C14H8S4 (Cc): calculated and measured properties

Volume
- calculated, r²SCAN+rVV10: 11.79 Å³/atom
- expt.: 12.58 Å³/atom (300 K, diffraction)